Computed values

When orthorhombic Ga₃AlPAs₃ [#25] (-1.5% uniaxial strain along [010]) is calculated with vdW-DF3-opt1, the theoretical Eg is 0.82 eV.

We ran PBEsol+SOC on rhombohedral Ba₂CoSi [#160] and found that its theoretical Eg is 0.00 eV.

When cubic HfZrMoRh [#216] is calculated with r2SCAN, the theoretical Eg is 0.00 eV.

We ran r2SCAN on orthorhombic Fr₂CuAgTiTe₄ [#21] and found that its theoretical Eg is 1.27 eV.

When MgMoO4 (C2/m) is measured, the optical gap is 4.97 eV (the energy at which the edge's Urbach tails converge, from 100 to 500 K, by optical absorption, on a single crystal). We ran HSE06 on MgMoO4 [Cmcm] and found that its theoretical Eg is 5.38 eV.

We ran HSE06 on rhombohedral HfSeH₂ [#160] and found that its theoretical Eg is 1.13 eV.

When rhombohedral LaFe₂Si [#166] is calculated with HISS, the theoretical Eg is 0.00 eV.

When tetragonal Sc₂Zr₂Cu [#139] is calculated with HSE06, the theoretical Eg is 0.00 eV.

We ran evGW0@PBEsol on trigonal Mg₂CdO₃ [#164] (at 4 GPa) and found that its theoretical Eg is 4.08 eV.

When hexagonal NaSrCO₃F [#187] is calculated with PBEsol, the theoretical Eg is 3.55 eV.

As measured, GaP (sphalerite, F-43m) has a band gap of 2.24 eV (298 K). We ran LDA on cubic GaP [#205] and found that its theoretical Eg is 0.17 eV.

When cubic ScAlF₆ [#225] (on the lattice of YAlF6) is calculated with DD-RSH-CAM, the theoretical Eg is 14.12 eV.